Simulation summary

Q: What does MACE-MPA-0 (machine-learned potential) give for Mn3CoSe4 (space group P-43m, no. 215) (remark: not the ground state)?
A: The shear modulus (Hill average) is 6.64 GPa, the Young's modulus (Hill average) is 17.08 GPa, the elastic constant C11 is 20.02 GPa, the elastic constant C12 is 10.03 GPa, the elastic constant C44 is 8.03 GPa and the highest zone-centre vibration of the computed cell is 194.7 cm⁻¹.

Q: What does DFT (PBEsol) give for V3C2 (space group Cmcm, no. 63)?
A: The volume is 9.5 Å³/atom.

Task: estimate the r2SCAN+rVV10 result for the Zr3N2 (0001) surface (space group R-3c, no. 167) (10.4 Å thick).
Answer: density of states within about 0.2 eV of the Fermi level 0.656 states/eV per atom

Task: estimate the DFT (r2SCAN) result for a Pt_Pd center (6-fold site) in Pd7ZnAs2Te2 (space group C2/m, no. 12) (sublattice concentration 1/28).
Answer: lattice constant a 5.569 Å, lattice constant b 5.572 Å, lattice constant c 14.82 Å, mean distance from the doped site to its 6 nearest neighbours 2.690 Å and change in volume per atom 0.021 %

Task: estimate the DFT (PBEsol) result for PtPd5GeSi2 (space group Amm2, no. 38).
Answer: formation energy -0.68 eV/atom

Q: What does DFT (r2SCAN) give for a Fe_Pt^{×} center in Zr2FePtSb2 (space group I-42d, no. 122) (24-atom cell, μ_i = μ_i(pure element)) (remark: doubtful)?
A: The formation energy is 2.37 eV.

Task: estimate the hybrid DFT (HSE06) result for TaW5As6 (space group Amm2, no. 38).
Answer: theoretical band gap 0.00 eV

Task: estimate the DFT (PBEsol) result for the (001) surface of Lu2ZrO5 (space group Cmcm) (16.1 Å film).
Answer: theoretical band gap 3.18 eV

Q: What does HSE06+D3 give for a two-dimensional crystal of boron monoselenide (space group R3m, no. 160) (1-layer slab) (remark: doubtful)?
A: The electron effective mass is 0.28 m_e.

Experimentally, CeO2 (Fm-3m) has an ionisation energy of 8.1 eV (film, (100) face, photoelectron spectroscopy).
Q: What does hybrid DFT (HSE06) give for the cubic cerium dioxide (311) surface (9.8 Å thick)?
A: The ionization potential is 6.13 eV.

Q: What does PBEsol+D3(BJ) give for K2CdGeS4 (space group I-42m) (remark: doubtful: it includes the strain energy of another functional's geometry)?
A: The formation energy is -1.04 eV/atom.

Q: What does hybrid DFT (HSE06) give for the (110) surface of Ni4ZnAl3 (space group P4/mmm) (8.1 Å film)?
A: The work function is 4.84 eV.

Task: estimate the DFT (PBEsol) result for TaAlCoCu3 (space group R3m, no. 160).
Answer: formation energy -0.07 eV/atom

Task: estimate the DFT (PBEsol) result for Mn2Au10AlIn (space group I4/mmm) (remark: doubtful: the cell and its end members may not have kept one structure).
Answer: energy of mixing from MnAu5In and MnAu5Al in the P4/mmm structure 27.22 meV/atom

Task: estimate the DFT (r2SCAN) result for a Co_Ti center (15-fold site) in pentatitanium trisilicide (space group P6_3/mcm, no. 193) (sublattice concentration 1/20).
Answer: substitution energy 1.97 eV

Q: What does optB88-vdW give for a K_Ba center in BaPtGe (space group P2_13, no. 198) (25% K doping)?
A: The density of states within about 0.4 eV of the Fermi level is 0.429 states/eV per atom.